[r2SCAN+rVV10] BiCdHK2 (P2_1/m, No. 11): EFG Vzz (Cd) = 7.16 ×10²¹ V/m², ηQ(Cd) = 0.75, EFG Vzz (Bi) = 21.5 ×10²¹ V/m², ηQ(Bi) = 0.81, unsigned quadrupole coupling constant (QCC) of Bi = 219 MHz, highest NQR transition frequency for Bi = 34.5 MHz
[r2SCAN] CuNi3Rh2 (Fddd, No. 70): (ρλ)_max (worst transport axis) = 13.1 ×10⁻¹⁶ Ω m², spin polarisation of the current = 35 %
[r2SCAN+rVV10] SrHoInBr6 (P-31c): cell volume per atom = 36.6 Å^3/atom
[r2SCAN] LaPd2Pt (P4/mmm, No. 123): unscreened free-electron (Drude) plasma energy = 4.68 eV, minimum unscreened plasma energy over polarizations = 4.49 eV, lowest bulk plasmon energy = 1.08 eV, interband absorption onset energy = 1.37 eV, transparency bandwidth above the plasmon resonance = 0.30 eV, solar absorptivity of the opaque material = 52 %
[r2SCAN] perovskite BaS3Zr: r2SCAN gap without SOC = 1.34 eV; vs expt.: band gap 1.78 eV (powder, diffuse reflectance)
[r2SCAN] AgCa4Sn3 (P4/mmm, No. 123): color coordinate L* = 80, CIELAB a* = 1, b* coordinate in CIELAB colour space = 3, chroma in the CIE L*a*b* colour space = 3
[r2SCAN] Mg2N6Nb3Sc (C2/m, No. 12): free-carrier plasma frequency = 4.41 eV, Fermi-surface rms average of vF = 4.71 ×10⁵ m/s, resistivity–mean free path product (ρλ) = 12.6 ×10⁻¹⁶ Ω m², plasma frequency along the direction where it is lowest = 2.98 eV, ωp,max = 5.35 eV, resistivity–mean free path product along the best axis = 8.98 ×10⁻¹⁶ Ω m²
[r2SCAN] Au2SnSr (P6_3/mmc, No. 194): 450 nm reflectance = 43 %, 550 nm reflectance = 57 %, 633 nm reflectance = 67 %, 650 nm reflectance = 68 %